## Cr<sub>4</sub>Nb<sub>4</sub>CN<sub>3</sub> [Amm2]
SevenNet-0 (machine-learned potential) results
min. optical phonon freq. at Γ (imag. as negative): 88.44 cm-1

## cubic SrTiO3 [Pm-3m], -4.5% uniaxial strain along [111]
LDA results
min. optical phonon freq. at Γ (imag. as negative): 65.44 cm-1
relative permittivity ε<sub>r</sub> (electronic contribution, averaged over directions): 6.394
experiment: unstrained SrTiO3 (Pm-3m): electronic permittivity 6.1 (from refractive index squared)

## HfSiO<sub>4</sub> [Cmmm], with the lattice vectors of TiSiO<sub>4</sub>
PBEsol results
min. optical phonon freq. at Γ (imag. as negative): -81.13 cm-1
relative permittivity ε<sub>r</sub> (electronic contribution, averaged over directions): 4.294
static refractive index n(0) averaged over directions: 2.072
experiment: unstrained HfSiO4 (phase not stated): electronic permittivity 3.8

## Ga<sub>3</sub>NPAs [P3m1]
PET-MAD-S 1.6 (machine-learned potential) results
min. optical phonon freq. at Γ (imag. as negative): 66.88 cm-1

## GaIn<sub>3</sub>N<sub>3</sub>As [P3m1]
PBEsol results
min. optical phonon freq. at Γ (imag. as negative): 26.52 cm-1

## VTaN<sub>2</sub> [Pmm2]
PET-OMAD-S (machine-learned potential) results
min. optical phonon freq. at Γ (imag. as negative): 231.8 cm-1

## ordered W<sub>0.5</sub>Mo<sub>0.5</sub>Te<sub>2</sub>, 2D sheet, in-plane ε<sub>xx</sub> = ε<sub>yy</sub> = -1%
Stillinger-Weber (force field) results
min. optical phonon freq. at Γ (imag. as negative): 88.01 cm-1

## AlNi [P4/mmm], with the lattice vectors of TiAl
PBE results
min. optical phonon freq. at Γ (imag. as negative): 36.48 cm-1

## AlGa<sub>2</sub>P<sub>3</sub> [I-4m2], (001) biaxial strain, ε = -1.6%
PBE results
min. optical phonon freq. at Γ (imag. as negative): 95.65 cm-1

## Al<sub>3</sub>TiCo<sub>4</sub> [Im-3m]
PET-OMat-S (machine-learned potential) results
min. optical phonon freq. at Γ (imag. as negative): 171.8 cm-1

## La<sub>2</sub>MgS<sub>4</sub> [Fd-3m], at a pressure of 1.5 GPa
PET-OMat-S (machine-learned potential) results
min. optical phonon freq. at Γ (imag. as negative): 21.80 cm-1

## Ni<sub>3</sub>PdTi<sub>4</sub>Si<sub>4</sub> [Pm]
MACE-MPA-0 (machine-learned potential) results
min. optical phonon freq. at Γ (imag. as negative): 120.8 cm-1

## Ga [Cmce]
PET-OMAD-S (machine-learned potential) results
min. optical phonon freq. at Γ (imag. as negative): 72.51 cm-1

## HgCd<sub>2</sub>S<sub>3</sub> [Imm2], -2.25% equibiaxial strain in (001), other strain components zero
PBEsol results
min. optical phonon freq. at Γ (imag. as negative): 26.11 cm-1

## InBr [Cmcm]
MACE-MPA-0 (machine-learned potential) results
min. optical phonon freq. at Γ (imag. as negative): 20.33 cm-1

## TaYO<sub>4</sub> [Pbcn]
MACE-MPA-0 (machine-learned potential) results
min. optical phonon freq. at Γ (imag. as negative): 53.95 cm-1

## HfZnO<sub>3</sub> [R3c]
SevenNet-l3i5 (machine-learned potential) results
min. optical phonon freq. at Γ (imag. as negative): 44.31 cm-1

## AlLuO<sub>3</sub> [R3c]
PBE results
min. optical phonon freq. at Γ (imag. as negative): 116.9 cm-1

## ideal β-cristobalite GeO2 [Fd-3m]
LDA results
min. optical phonon freq. at Γ (imag. as negative): -147.0 cm-1
relative permittivity ε<sub>r</sub> (electronic contribution, averaged over directions): 2.356
experiment: GeO2 (P42/mnm): electronic permittivity 4.4 (along c)

## Mo6CoCu [Pm-3]
MACE-MPA-0 (machine-learned potential) results
min. optical phonon freq. at Γ (imag. as negative): 101.2 cm-1

## ordered Mg<sub>0.5</sub>Cd<sub>0.5</sub>Te [R3m], (0001) biaxial strain, ε = -2%
PBEsol results
min. optical phonon freq. at Γ (imag. as negative): 29.47 cm-1

## ordered MoSeTe<sub>0.5</sub>S<sub>0.5</sub>, 2D sheet, in-plane ε<sub>xx</sub> = ε<sub>yy</sub> = +0.75%
PBE results
min. optical phonon freq. at Γ (imag. as negative): 95.41 cm-1

## alpha-CaF<sub>2</sub>, +1.5% strain applied along the [110] axis
r2SCAN results
min. optical phonon freq. at Γ (imag. as negative): 256.9 cm-1

## Cs2PtC2 [P-3m1], +3% uniaxial strain along [0001]
PBEsol results
min. optical phonon freq. at Γ (imag. as negative): 28.19 cm-1
relative permittivity ε<sub>r</sub> (electronic contribution, averaged over directions): 6.161
static refractive index n(0) averaged over directions: 2.482

## AlWCP [P3m1]
PET-OMAD-S (machine-learned potential) results
min. optical phonon freq. at Γ (imag. as negative): 123.1 cm-1

## MoSSe [P-6m2], -1.6% strain applied along the [1-100] axis
PBE+D3(BJ) results
min. optical phonon freq. at Γ (imag. as negative): 33.04 cm-1

## In3PAsSb [P3m1]
PBE results
min. optical phonon freq. at Γ (imag. as negative): 31.91 cm-1

## Al<sub>3</sub>PAs<sub>2</sub> [P3m1], (0001) biaxial strain, ε = +1.2%
PBEsol results
min. optical phonon freq. at Γ (imag. as negative): 66.24 cm-1
relative permittivity ε<sub>r</sub> (electronic contribution, averaged over directions): 9.204

## hexagonal WC, [1-100], [11-20] shear strain component = +1.2%
SevenNet-0 (machine-learned potential) results
min. optical phonon freq. at Γ (imag. as negative): 400.9 cm-1

## Mo<sub>2</sub>VLa [P2/m]
PBEsol results
min. optical phonon freq. at Γ (imag. as negative): 56.77 cm-1

## GaS [R3m], on the lattice of GaSe
PBE+D3(BJ) results
min. optical phonon freq. at Γ (imag. as negative): 68.06 cm-1

## ordered ZnSe<sub>0.5</sub>Te<sub>0.5</sub> [R3m], (0001) biaxial strain, ε = +1%
Stillinger-Weber (force field) results
min. optical phonon freq. at Γ (imag. as negative): 76.05 cm-1